Benchmark for SiC (R3m)

Lattice constant a: calculated: rev-vdW-DF2 2.862 Å | lab: 3.073 Å (15R); 3.079 Å (15R)
Lattice constant c: calculated: rev-vdW-DF2 38.41 Å | lab: 37.7 Å (15-layer polytype)